DFT results

## monoclinic CuGaTe₂ (space group C2/m, monoclinic)
r²SCAN results
calculated density: 7.138 g/cm3
mean NN distance: 2.798 Å
cell parameter a: 6.946 Å
lattice parameter b: 4.006 Å
lattice constant c: 6.895 Å
conventional unit cell angle β: 109.6 °
experimental value: CuGaTe2 (chalcopyrite, I-42d): density 5.99 g/cm³

## trigonal Ge₅C (space group P3m1, trigonal)
GGA-PBEsol results
calculated density: 5.396 g/cm3
mean NN distance: 2.230 Å
cell parameter a: 3.774 Å
lattice constant c: 9.359 Å
avg. NN distance at the C site (4 neighbors): 2.184 Å

## cubic Cd₃ZnS₄ (space group P-43m, cubic), ε_biax = +0.5% in the (001) plane
GGA-PBEsol results
calculated density: 4.735 g/cm3
mean NN distance: 2.409 Å
shortest Zn–X distance (X in the first shell): 2.343 Å
distance from zinc to the furthest atom in its first coordination sphere: 2.343 Å
strain component in the direction normal to (001): -0.710 %

## Al2SeS (space group R3m)
PBE+D3(BJ) results
calculated density: 2.986 g/cm3
mean NN distance: 2.385 Å
cell parameter a: 3.640 Å
avg. NN distance at the Al site (4 neighbors): 2.431 Å

## Bi2SSeTe (space group R3m)
PBE+D3(BJ) results
calculated density: 7.567 g/cm3
mean NN distance: 2.948 Å
cell parameter a: 4.171 Å
lattice constant c: 28.70 Å
avg. NN distance at the Bi site (6 neighbors): 2.966 Å

## monoclinic NbPtS₂Se₂ (space group C2/m, monoclinic)
r2SCAN+rVV10 results
calculated density: 6.547 g/cm3
mean NN distance: 2.470 Å
cell parameter a: 13.17 Å
lattice parameter b: 3.562 Å
lattice constant c: 6.116 Å
conventional unit cell angle β: 115.6 °

## rhombohedral TiWCN (space group R3m, rhombohedral)
GGA-PBE results
calculated density: 10.53 g/cm3
mean NN distance: 2.135 Å
cell parameter a: 3.052 Å
lattice constant c: 15.11 Å
avg. NN distance at the W site (6 neighbors): 2.177 Å

## B2 TiPt
GGA-PBEsol results
calculated density: 13.04 g/cm3
mean NN distance: 2.719 Å
cell parameter a: 3.140 Å
avg. NN distance at the Ti site (8 neighbors): 2.719 Å
experimental value: a = 3.192 Å (diffraction)

## AlBNAs (space group Pmm2)
GGA-PBEsol results
calculated density: 4.337 g/cm3
mean NN distance: 1.816 Å
cell parameter a: 2.715 Å
lattice parameter b: 3.571 Å
lattice constant c: 5.003 Å
avg. NN distance at the Al site (2 neighbors): 1.954 Å

## L10 MnPt
GGA-PBEsol results
calculated density: 14.87 g/cm3
mean NN distance: 2.684 Å
cell parameter a: 2.743 Å
lattice constant c: 3.710 Å
avg. NN distance at the Pt site (12 neighbors): 2.704 Å
experimental value: a = 2.83, c = 3.665 Å (L1_0, primitive tetragonal cell)

## NaCl-type LaN
r²SCAN results
calculated density: 6.823 g/cm3
mean NN distance: 2.650 Å
cell parameter a: 5.300 Å
avg. NN distance at the La site (6 neighbors): 2.650 Å
experimental value: density 6.85 g/cm³ (cubic, theoretical (fully dense) density), a = 5.3 Å (NaCl type)

## orthorhombic Hf₃Zr₄Ge (space group Pmm2, orthorhombic)
GGA-PBE results
calculated density: 9.196 g/cm3
mean NN distance: 3.045 Å
cell parameter a: 3.232 Å
lattice parameter b: 9.977 Å
lattice constant c: 5.448 Å
avg. NN distance at the Ge site (12 neighbors): 3.104 Å

## hexagonal Sn (space group P6₃/mmc, hexagonal)
GGA-PBE results
calculated density: 5.408 g/cm3
mean NN distance: 2.867 Å
cell parameter a: 4.688 Å
lattice constant c: 15.32 Å
avg. NN distance at the Sn site (4 neighbors): 2.871 Å
experimental value: Sn (β (white, body-centred tetragonal), I41/amd): density 7.29 g/cm³

## trigonal PdNiIn₂Sn₄ (space group P-3m1, trigonal)
GGA-PBEsol results
calculated density: 7.976 g/cm3
mean NN distance: 2.688 Å
cell parameter a: 4.414 Å
lattice constant c: 10.73 Å
avg. NN distance at the In site (8 neighbors): 2.969 Å

## Cs2Ge2Cl3Br3 (space group P-4m2)
GGA-PBE results
calculated density: 3.789 g/cm3
mean NN distance: 2.950 Å
cell parameter a: 5.500 Å
lattice constant c: 10.97 Å
avg. NN distance at the Ge site (6 neighbors): 2.747 Å

## tetragonal Zn₂Mn₂AsSb (space group P4mm, tetragonal)
GGA-PBEsol results
calculated density: 7.810 g/cm3
mean NN distance: 2.568 Å
cell parameter a: 3.542 Å
lattice constant c: 7.409 Å
avg. NN distance at the Zn site (12 neighbors): 2.810 Å

## rhombohedral LiZn (space group R-3m, rhombohedral)
LDA results
calculated density: 4.445 g/cm3
mean NN distance: 2.649 Å
cell parameter a: 2.649 Å
lattice constant c: 13.34 Å
minimum pair distance r_min around Zn sites: 2.649 Å

## spinel Hf₃N₄
GGA-PBE results
calculated density: 10.46 g/cm3
mean NN distance: 2.122 Å
cell parameter a: 9.089 Å
Hf-site bond distance averaged over the first neighbor shell: 2.176 Å
experimental value: Hf3N4 (cubic (c-Hf3N4), I-43d): density 13.06 g/cm³

## orthorhombic WNbSiGe (space group Pmm2, orthorhombic)
GGA-PBEsol results
calculated density: 9.989 g/cm3
mean NN distance: 2.561 Å
cell parameter a: 3.065 Å
lattice parameter b: 7.523 Å
lattice constant c: 5.443 Å
avg. NN distance at the W site (11 neighbors): 2.818 Å

## monoclinic Li₃AlGa₂S₃Se₃ (space group Cm, monoclinic)
r2SCAN+D3(BJ) results
calculated density: 4.170 g/cm3
mean NN distance: 2.510 Å
cell parameter a: 6.237 Å
lattice parameter b: 10.80 Å
lattice constant c: 6.495 Å
conventional unit cell angle β: 108.7 °

## zinc-blende AlAs
GGA-PBE results
calculated density: 3.587 g/cm3
mean NN distance: 2.484 Å
cell parameter a: 5.736 Å
minimum pair distance r_min around Al sites: 2.484 Å
experimental value: density 3.76 g/cm³ (zincblende), a = 5.662 Å

## NiAs-type MoN
GGA-PBE results
calculated density: 8.997 g/cm3
mean NN distance: 2.175 Å
cell parameter a: 2.919 Å
lattice constant c: 5.502 Å
avg. NN distance at the Mo site (6 neighbors): 2.175 Å
experimental value: MoN (hexagonal): density 9.2 g/cm³ (298 K)

## tetragonal Pb₃ZrHf₂O₉ (space group P4mm, tetragonal)
GGA-PBEsol results
calculated density: 9.442 g/cm3
mean NN distance: 2.133 Å
cell parameter a: 4.107 Å
lattice constant c: 12.65 Å

## cubic WNbCo₄ (space group F-43m, cubic)
GGA-PBEsol results
calculated density: 11.92 g/cm3
mean NN distance: 2.458 Å
cell parameter a: 6.586 Å
avg. NN distance at the W site (16 neighbors): 2.760 Å